First-principles data

NaLaSe2 (R-3m) by HSE06 → calculated Eg^dir 3.45 eV, calculated band gap with SOC 2.77 eV
AlSb (F-43m, cubic) by r2SCAN+rVV10 → calculated Eg^dir 2.10 eV; vs measured: smallest direct gap 2.3 eV (zincblende, 0 K, at zone centre)
ordered CdTe0.25Se0.75 (I-42m, tetragonal) by HSE06 → calculated Eg^dir 1.46 eV, calculated band gap with SOC 1.28 eV
ScMgCsTe3 (Cmcm, orthorhombic) by HSE06 → calculated Eg^dir 2.10 eV, calculated band gap with SOC 1.72 eV
CaGdAlO4 (I4mm) by HSE06 → calculated Eg^dir 4.98 eV; vs measured: CaGdAlO4 (I4/mmm): band gap 4.5 eV (single crystal)
LiCd2InS4 (I-42m) by HSE06 → calculated Eg^dir 2.71 eV, calculated band gap with SOC 2.69 eV, D_calc 4.08 g/cm³, energy relative to the most stable decomposition products 3 meV per atom
Mg3TiO8B2 (Pmc2_1, orthorhombic) by HSE06 → calculated Eg^dir 4.17 eV
Y3GaO6 (Cmc21) by HSEsol → calculated Eg^dir 5.62 eV, calculated band gap with SOC 5.47 eV, D_calc 5.57 g/cm³, energy relative to the most stable decomposition products 3 meV per atom; vs measured: band gap 5.49 eV (powder, UV-visible absorption)
YLi3S3 (R-3, rhombohedral) by HSE06 → calculated Eg^dir 4.31 eV, calculated band gap with SOC 3.95 eV
La5B4N9 (Pbcm) by HSE06 → calculated Eg^dir 2.20 eV
V2CaO6 (C2/m, monoclinic) by r2SCAN → calculated Eg^dir 3.23 eV
Ga2Sr3O6 (R-3, rhombohedral) by HSE06 → calculated Eg^dir 4.44 eV, calculated band gap with SOC 4.42 eV
Sc2C3N6 (R-3c, rhombohedral) by HSE06 → calculated Eg^dir 4.71 eV
MnCu2Te2 (R-3m, rhombohedral) by r2SCAN → calculated Eg^dir 0.57 eV
Al2Zn2S5 (P2_1, monoclinic) by HSE06 → calculated Eg^dir 4.23 eV, D_calc 3.02 g/cm³, energy relative to the most stable decomposition products 21 meV per atom
AuTlCl4 (C2/c, monoclinic) by HSE06 → calculated Eg^dir 2.46 eV, calculated band gap with SOC 2.50 eV
MoBiO4 (P-1, triclinic) by HSE06 → calculated Eg^dir 1.94 eV
kesterite SnZnAg2Te4 by HSE06 → calculated Eg^dir 0.88 eV
NbCoBa4O8 (Cmmm, orthorhombic) by HSE06 → calculated Eg^dir 3.17 eV
ZnMg2SeS2 (Cmc2_1, orthorhombic) by HSE06 → calculated Eg^dir 3.88 eV, calculated band gap with SOC 3.81 eV
In2SrSe2S2 (Fddd, orthorhombic) by HSE06 → calculated Eg^dir 2.87 eV, calculated band gap with SOC 2.78 eV
sulvanite-type Cu3TaS4 (P-43m) by HSEsol → calculated Eg^dir 3.46 eV, calculated band gap with SOC 2.88 eV, D_calc 5.04 g/cm³, energy relative to the most stable decomposition products -71 meV per atom; vs measured: band gap 2.75 eV (powder, optical measurement)
inverse spinel SnZn2O4 (Imma, orthorhombic) by r2SCAN → calculated Eg^dir 1.58 eV
Hg3BeTe4 (I-42m) by HSE06 → calculated Eg^dir 0.80 eV, calculated band gap with SOC 0.50 eV
CaKSb (P4/nmm, tetragonal) by HSE06 → calculated Eg^dir 2.34 eV, calculated band gap with SOC 2.14 eV
HgLa2O2S2 (C2/m, monoclinic) by HSE06 → calculated Eg^dir 3.66 eV, calculated band gap with SOC 3.13 eV
Be2ZnSe3 (Cc, monoclinic) by HSE06 → calculated Eg^dir 3.81 eV
Bi2O2S (Pnnm, orthorhombic) by r2SCAN → calculated Eg^dir 1.64 eV, calculated band gap with SOC 0.92 eV
BaCo2(PO4)2 (P-3) by r2SCAN+U → calculated Eg^dir 4.07 eV, calculated band gap with SOC 4.00 eV
Ag3BiTe3 (R-3) by HSE06 → calculated Eg^dir 1.39 eV
MgCu2SiS4 (I-42m, tetragonal) by r2SCAN+rVV10 → calculated Eg^dir 2.13 eV; vs measured: MgCu2SiS4 (orthorhombic, Pmn21): band gap 3.2 eV
ceria (CeO2) (Fm-3m) by HSE06 → calculated Eg^dir 3.67 eV; vs measured: smallest direct gap 3.37 eV (fluorite, powder, diffuse reflectance)